First-principles data

CaRhIrGa2 in P4/nmm by DFT (r2SCAN) => mean atomic volume 18.1 Å³ per atom
trigonal Al4HfC4 in #164 by DFT (r2SCAN) => spectral reflectance R(λ) at 450 nm 20 %, spectral reflectance R(λ) at 550 nm 31 %, spectral reflectance R(λ) at 633 nm 34 %, spectral reflectance R(λ) at 650 nm 33 %
Hf4Co3Rh in R-3m by DFT (r2SCAN) => average QTAIM charge of Hf 1.43 e, average QTAIM charge of Co -1.25 e, average QTAIM charge of Rh -2.00 e
monoclinic NaAlMo2O8 (sodium aluminum molybdate) in #15 by DFT (r2SCAN) => mean atomic volume 14.0 Å³ per atom [measured: volume 14.07 Å³/atom (diffraction)]
monoclinic SnTeSe4 in #12 by r2SCAN+rVV10 => C44 28.7 GPa, C55 11.9 GPa, C66 8.5 GPa, C15 -0.3 GPa, C25 0.0 GPa, C35 -11.3 GPa
orthorhombic Sn3Ni2Y3 in #63 by DFT (r2SCAN) => interband ε2 at 3 eV 13, interband ε2 at 5 eV 9.1
BaCu2InS4 in I-42m by DFT (r2SCAN) => mean Bader basin volume V_Bader of Ba 24.9 Å3, mean Bader basin volume V_Bader of Cu 15.9 Å3, mean Bader basin volume V_Bader of In 17.6 Å3, mean Bader basin volume V_Bader of S 26.1 Å3
TiPd2Ag in P4/mmm by DFT (r2SCAN) => absorption cross section per unit volume of a small sphere in water from 400 to 700 nm 9.9 μm²/μm³, absorption cross section per unit volume of a small sphere in water from 700 to 1350 nm 4.1 μm²/μm³
orthorhombic VSrO3 in #63 by r2SCAN+U => c-axis electron effective mass 1.1 mₑ, electron effective mass along b 2.0 mₑ, electron effective mass along the a axis 5.9 mₑ
Ni5Si3 in C2/c by DFT (r2SCAN) => interband ε2 at 0.5 eV 76, interband ε2 at 0.75 eV 52, interband ε2 at 1 eV 38, interband ε2 at 1.25 eV 25, interband ε2 at 1.5 eV 21, interband ε2 at 2 eV 14
orthorhombic GaZn2Sc6 in #71 by DFT (r2SCAN) => plasma energy ħω_p 1.60 eV, root mean square (RMS) electron velocity on the Fermi surface 1.55 ×10⁵ m/s, product of electrical resistivity ρ and carrier mean free path λ 33.8 ×10⁻¹⁶ Ω m², lowest plasma frequency ωp 1.40 eV, maximum Drude plasma frequency 1.75 eV, ρ0λ along the best axis 28.8 ×10⁻¹⁶ Ω m²
tetragonal NiCu2Si in #119 by DFT (r2SCAN) => spectral reflectance R(λ) at 450 nm 51 %, spectral reflectance R(λ) at 550 nm 48 %, spectral reflectance R(λ) at 633 nm 52 %, spectral reflectance R(λ) at 650 nm 53 %
hcp Tc in P63/mmc by DFT (r2SCAN) => bulk elastic modulus 319 GPa [measured: bulk modulus 281 GPa (hcp, polycrystal, 298 K)]
tetragonal CuLa2N2F2 in #139 by DFT (r2SCAN) => N 2p PDOS per atom integrated over occupied states 4.1, centroid of the occupied N 2p PDOS (EF = 0) -2.95 eV, F 2p PDOS per atom integrated over occupied states 5.5, centroid of the occupied F 2p PDOS (EF = 0) -7.01 eV
Y2Rh4Ga3 in Cmce by DFT (r2SCAN) => Fermi-level density of states 0.33 per eV per atom
PbTiTeO6 in P-31c by DFT (r2SCAN) => Te 5s PDOS per atom integrated over occupied states 0.7, tellurium 5s band centre (filled states only, valence band top at zero) -9.91 eV, Te 5p PDOS per atom integrated over occupied states 1.2, tellurium 5p band centre (filled states only, valence band top at zero) -5.96 eV, O 2p PDOS per atom integrated over occupied states 4.9, oxygen 2p band centre (filled states only, valence band top at zero) -3.14 eV
CsBeAsO4 in Pna21 by DFT (r2SCAN) => electron effective mass for density of states calculations 0.49 mₑ, effective DOS Nc (T = 300 K) 8.6e+18 cm^-3, energy separation between the two lowest conduction bands 1.10 eV, hole effective mass mh* 4.7 mₑ, hole DOS mass mdh 5.2 mₑ, valence band effective density of states Nv at 300 K 3e+20 cm^-3
Mg2PtGa3 in P63/mmc by DFT (r2SCAN) => interband ε2 at 0.5 eV 46, interband ε2 at 0.75 eV 23, interband ε2 at 1 eV 18, interband ε2 at 1.25 eV 31, interband ε2 at 1.5 eV 40, interband ε2 at 2 eV 38
rhombohedral Cd2BiSbO6 in #146 by DFT (r2SCAN) => effective hole mass parallel to the ab plane 2.5 mₑ, hole effective mass along the c axis 1.6 mₑ
CsCrP2Se2S5 in C2 by r2SCAN+rVV10 => mean atomic volume 25.5 Å³ per atom
monoclinic AlAuSe2 in #5 by r2SCAN+rVV10 => electron effective mass m* 0.38 mₑ
orthorhombic SnIn3Ag4 in #25 by DFT (r2SCAN) => worst-axis ρ0λ 19.0 ×10⁻¹⁶ Ω m²
TaMo4 in I4/mmm by DFT (r2SCAN) => spectral reflectance R(λ) at 450 nm 58 %, spectral reflectance R(λ) at 550 nm 59 %, spectral reflectance R(λ) at 633 nm 61 %, spectral reflectance R(λ) at 650 nm 62 %
triclinic Ti6Bi7CaO24 in #1 by DFT (r2SCAN) => zz component of the Ca electric-field-gradient tensor in its principal axis system -1.29 ×10²¹ V/m², ηQ(Ca) 0.43, abs(CQ) for Ca 1.27 MHz, Ca NQR frequency ν_NQR (highest line) 0.268 MHz
monoclinic CsHIF in #8 by r2SCAN+rVV10 => zz component of the F electric-field-gradient tensor in its principal axis system 21.5 ×10²¹ V/m², ηQ(F) 0.05
orthorhombic InSrAs in #62 by r2SCAN+rVV10 => mean Bader basin volume V_Bader of Sr 20.8 Å3, mean Bader basin volume V_Bader of In 27.7 Å3, mean Bader basin volume V_Bader of As 38.4 Å3
monoclinic Fe5O2F8 in #14 by r2SCAN+U => average QTAIM charge of Fe 1.76 e, average QTAIM charge of O -1.23 e, average QTAIM charge of F -0.79 e
tetragonal Ag2YLa2 in #127 by DFT (r2SCAN) => L* (CIELAB colour) 81, a* -3, CIE b* 12, C* value in CIELAB color space 12
orthorhombic Ga8Cu2Co3 in #65 by DFT (r2SCAN) => absorptive part ε2 of the interband dielectric function averaged from 800 to 2500 nm 35
ThNi5 in P6/mmm by DFT (r2SCAN) => saturation magnetisation μ_0M_s 0.19 T, spin polarization at the Fermi level -49 %
monoclinic MoMg3N4 in #12 by DFT (r2SCAN) => rigidity modulus 62.0 GPa, modulus of elasticity in tension 157 GPa, Poisson's ratio σ 0.27, density 3.83 g/cm3, bulk modulus 101 GPa, elastic anisotropy (universal index) 1.5
LaMnFeC2 in I-4m2 by DFT (r2SCAN) => La 5d PDOS per atom integrated over occupied states 2.0, La 4f PDOS per atom integrated over occupied states 0.2, centroid of the occupied La 4f PDOS (EF = 0) -2.09 eV, Mn 3d PDOS per atom integrated over occupied states 5.7, centroid of the occupied Mn 3d PDOS (EF = 0) -3.11 eV, Fe 3d PDOS per atom integrated over occupied states 6.7